First-principles data

## intermetallic Nb5Fe (P4/mmm)
MACE-MPA-0 (machine-learned potential) results
Hill shear modulus: 27.37 GPa
polycrystalline Young's modulus (Hill): 78.27 GPa
elastic stiffness c11: 268.5 GPa
elastic stiffness c12: 147.0 GPa
elastic stiffness c13: 136.8 GPa
elastic stiffness c33: 298.2 GPa

## Ca2Mg2SiGe5 (Pm)
r²SCAN+D3(BJ) results
heat of formation: -0.25 eV/atom

## B20 RuGe (P213), [110] axis strained by +1%, remaining dimensions unchanged
PBEsol results
remark: without LO-TO splitting
highest optical phonon frequency at Γ: 299 cm-1

## Ca2MgNAs (P4/mmm)
PBEsol results
Hill shear modulus: 60.17 GPa
polycrystalline Young's modulus (Hill): 141.3 GPa
elastic stiffness c11: 157.6 GPa
elastic stiffness c12: 17.64 GPa
elastic stiffness c13: 34.38 GPa
elastic stiffness c33: 163.1 GPa

## Sr3Lu2Ag2O5Se2 (I4/mmm)
PBEsol results
θD^el: 289.8 K

## beta-GaSe (P63/mmc), started as P63/mmc
HSE06+D3(BJ) results
calculated energy gap: 1.89 eV
experiment: band gap = 2.0 eV

## Sn3GeO8 (P-4m2), +2% biaxial strain in the (110) plane
r²SCAN results
static k value: 15.0

## chalcopyrite ZnSnAs2 (I-42d), -2.4% uniaxial strain along [001]
PBEsol+U results
strain energy per atom: 2.640 meV per atom
stress along the uniaxial loading direction (positive for tension): -1.376 GPa

## scandium gallium aluminum nitride (ScGaAlN3) (Imm2), under 2.5 GPa
r²SCAN results
remark: without LO-TO splitting
highest optical phonon frequency at Γ: 661 cm-1

## ordered Hg0.5Zn0.5Se (Pmc21)
PBEsol results
Hill shear modulus: 19.30 GPa
polycrystalline Young's modulus (Hill): 51.97 GPa
Poisson's ratio from the Hill-averaged bulk and shear moduli: 0.347
longitudinal sound velocity vl (polycrystalline): 3.445 km/s
polycrystalline transverse sound velocity: 1.669 km/s
θD^el: 189.9 K

## LaNiBi (F-43m)
LDA results
elastic stiffness c44: 29.42 GPa
Poisson's ratio from the Hill-averaged bulk and shear moduli: 0.281
longitudinal sound velocity vl (polycrystalline): 3.940 km/s
polycrystalline transverse sound velocity: 2.175 km/s
θD^el: 251.0 K

## ZnFeSe2 (P-4m2)
HSE06 results
remark: not the ground state; doubtful: it includes the strain energy of another functional's geometry
heat of formation: -0.59 eV/atom

## AgAuZnGeSe4 (I-4)
PBEsol results
calculated energy gap: 0.00 eV

## double perovskite Ba2ScNbO6 (Fm-3m)
HSE06 results
remark: without LO-TO splitting
highest optical phonon frequency at Γ: 811 cm-1

## intermetallic CaFe2Al3 (P4/mmm), [110]–[001] shear strain: +2.25%
r²SCAN+SOC results
density of states within about 0.2 eV of the Fermi energy: 0.510 states/eV per atom
largest single-site spin moment (m_max): 2.390 Bohr magnetons
largest absolute orbital contribution to an atom's magnetic moment: 0.063 Bohr magnetons

## sodium magnesium tin selenide (Na2MgSnSe4) (I-4), under 0.5 GPa
r²SCAN results
average volume per atom: 28.6 Å^3/atom

## chalcopyrite lithium indium sulfide
LDA results
remark: doubtful: it includes the strain energy of another functional's geometry
heat of formation: -1.02 eV/atom

## CaPb2Br5Cl (Cm)
PET-OMat-S (machine-learned potential) results
heat of formation: -1.51 eV/atom

## intermetallic ScPdCdZn (F-43m)
PBEsol results
average volume per atom: 16.9 Å^3/atom

## Zn2Cd2Se2TeS (P1)
PET-OMat-S+D3(BJ) (machine-learned potential) results
remark: without LO-TO splitting
highest optical phonon frequency at Γ: 291 cm-1

## intermetallic TaRh2 (Cmmm), -0.8% isotropic strain within the (001) plane
r²SCAN results
softest optical mode frequency at q = 0 (negative if unstable): 87.13 cm-1

## GeSi5C5Sn (P3m1)
optB88-vdW results
density of states within about 0.4 eV of the Fermi energy: 0.110 states/eV per atom

## AcScSO6 (P312)
PBEsol results
heat of formation: -2.43 eV/atom

## 1T-niobium ditelluride, -0.5% uniaxial deformation along [1-100]
rVV10 results
average volume per atom: 27.9 Å^3/atom
experiment: unstrained NbTe2 (C2/m): volume = 26.20 Å³/atom (diffraction)

## A15 V3Ir, +1.5% uniaxial deformation along [001]
SevenNet-0 (machine-learned potential) results
remark: without LO-TO splitting
highest optical phonon frequency at Γ: 188 cm-1

## solid hydrogen peroxide (HO), +0.8% isotropic strain within the (110) plane
PET-OMat-S+D3(BJ) (machine-learned potential) results
average volume per atom: 7.9 Å^3/atom
experiment: unstrained HO (P41212): volume = 8.24 Å³/atom (diffraction)

## K2NiF4-type Sr2MnO4, +2.4% isotropic strain within the (100) plane
PBEsol results
remark: not the ground state
density of states within about 0.2 eV of the Fermi energy: 0.163 states/eV per atom
spin polarization near the Fermi level: 99.90 %
largest single-site spin moment (m_max): 2.437 Bohr magnetons
strain energy per atom: 11.97 meV per atom
mean in-plane stress σ∥ (positive = tensile): 6.044 GPa
experiment: unstrained Sr2MnO4 (K2NiF4 type, I4/mmm): ordered moment = 2.42 μB (for Mn, along c, neutron diffraction)

## InGa3AsBi3 (Amm2)
PBEsol results
Hill shear modulus: 18.88 GPa
polycrystalline Young's modulus (Hill): 49.59 GPa
Poisson's ratio from the Hill-averaged bulk and shear moduli: 0.314
longitudinal sound velocity vl (polycrystalline): 3.169 km/s
polycrystalline transverse sound velocity: 1.652 km/s
θD^el: 175.6 K

## PtGeS (P213)
PBEsol0 results
calculated energy gap: 2.21 eV

## zirconium manganese sulfide (ZrMn2S6) (P-3m1)
rVV10 results
heat of formation: -1.00 eV/atom

## intermetallic AuAg3 (I4/mmm), -1% isotropic strain within the (001) plane
r²SCAN results
(001) out-of-plane strain: 1.421 %

## Al4NAs3 (Amm2), +2% isotropic strain within the (010) plane
r²SCAN results
cell parameter a: 3.859 Å
b-axis length: 7.523 Å
lattice parameter c: 10.88 Å
mass density: 3.647 g/cm^3
mean nearest-neighbour (NN) spacing: 2.202 Å
shortest As nearest-neighbour distance: 2.361 Å